Computed values

| Formula | Space group | System | Theory | Remark | Result | experiment |
|---|---|---|---|---|---|---|
| orthorhombic MoWO5 | Amm2 | - | PBE | - | density of states N(E) averaged over approximately EF ± 0.2 eV 0.293 states/eV per atom; spin polarization near the Fermi level 5.94 % | - |
| hcp Ir | P6_3/mmc | - | PBEsol | - | density of states N(E) averaged over approximately EF ± 0.2 eV 1.165 states/eV per atom; mean carrier speed at the Fermi energy 5.458 10⁵ m/s | - |
| monoclinic FeTi2Te3Se | Cm | - | PBEsol | - | density of states N(E) averaged over approximately EF ± 0.2 eV 0.860 states/eV per atom; spin polarization near the Fermi level -20.78 %; highest spin moment of any atom 1.899 Bohr magnetons | - |
| SnSTe | - | 2D sheet | RPBE | - | density of states N(E) averaged over approximately EF ± 0.2 eV 0.403 states/eV per atom | - |
| FeCo7 | P4/mmm | - | PBEsol | doubtful | density of states N(E) averaged over approximately EF ± 0.2 eV 1.109 states/eV per atom | - |
| rhombohedral Mg2Cu3Au | R-3m | - | PBEsol | - | density of states N(E) averaged over approximately EF ± 0.2 eV 0.432 states/eV per atom | - |
| orthorhombic LaCoO2Se | Pmm2 | - | LDA+U | - | density of states N(E) averaged over approximately EF ± 0.2 eV 0.400 states/eV per atom | - |
| monoclinic VCrB7C | Pm | +0.75% biaxial strain in the (001) plane | PBE | - | density of states N(E) averaged over approximately EF ± 0.2 eV 0.125 states/eV per atom | - |
| Hf2Nb2TiC5 | I4mm | at 6 GPa | SCAN | - | density of states N(E) averaged over approximately EF ± 0.2 eV 0.254 states/eV per atom | - |
| hcp Sr | P6_3/mmc | - | r2SCAN | - | density of states N(E) averaged over approximately EF ± 0.2 eV 1.332 states/eV per atom; Hill-averaged shear modulus GH 6.63 GPa; aggregate Young's modulus Y (VRH) 16.81 GPa; energy relative to fcc 4.28 meV/atom; isotropic Poisson ratio (VRH) 0.269; polycrystalline longitudinal elastic wave velocity vl 2.865 km s⁻¹ | Sr (Fm-3m): Young's modulus = 15.6 GPa; Sr (fcc, Fm-3m): Poisson's ratio = 0.28 (polycrystal, derived from measured elastic moduli); Sr (α (Cu type, fcc), Fm-3m): longitudinal speed of sound = 2780 m/s; Sr (α (fcc), Fm-3m): shear modulus = 6.2 GPa |
| hexagonal TiWTe4 | P-6m2 | - | LDA (VWN) | doubtful: the k-mesh, or the interpolation on it, may be too coarse | density of states N(E) averaged over approximately EF ± 0.2 eV 0.372 states/eV per atom | - |
| rhombohedral Cd5Sn | R32 | +2% biaxial strain in the (0001) plane | PBE | - | density of states N(E) averaged over approximately EF ± 0.2 eV 0.447 states/eV per atom; average in-plane stress (σxx + σyy)/2 (tensile > 0) 1.056 GPa | - |
| monoclinic Ti2ZrMoC4 | C2/m | -1.5% biaxial strain in the (001) plane | PBE | - | density of states N(E) averaged over approximately EF ± 0.2 eV 0.342 states/eV per atom; total energy per atom referenced to zero strain 9.435 meV/atom; average in-plane stress (σxx + σyy)/2 (tensile > 0) -9.192 GPa | - |
| MoCl | R-3m | - | PBE+D2 | - | density of states N(E) averaged over approximately EF ± 0.2 eV 1.020 states/eV per atom; mean carrier speed at the Fermi energy 2.365 10⁵ m/s | - |
| tetragonal TiNbO4 | P-4m2 | - | PBE | - | density of states N(E) averaged over approximately EF ± 0.2 eV 0.651 states/eV per atom; spin polarization near the Fermi level 89.27 %; highest spin moment of any atom 0.434 Bohr magnetons | - |
| alpha-MnS | Fm-3m | -2.4% biaxial strain in the (001) plane | rev-vdW-DF2 | not the ground state | density of states N(E) averaged over approximately EF ± 0.2 eV 0.661 states/eV per atom; mean carrier speed at the Fermi energy 5.481 10⁵ m/s; spin polarization near the Fermi level -22.93 %; highest spin moment of any atom 3.801 Bohr magnetons; total energy per atom referenced to zero strain 10.89 meV/atom; average in-plane stress (σxx + σyy)/2 (tensile > 0) -4.413 GPa | unstrained MnS (Fm-3m): ordered moment = 4.54 μB (powder, for Mn, 4.2 K, neutron diffraction) |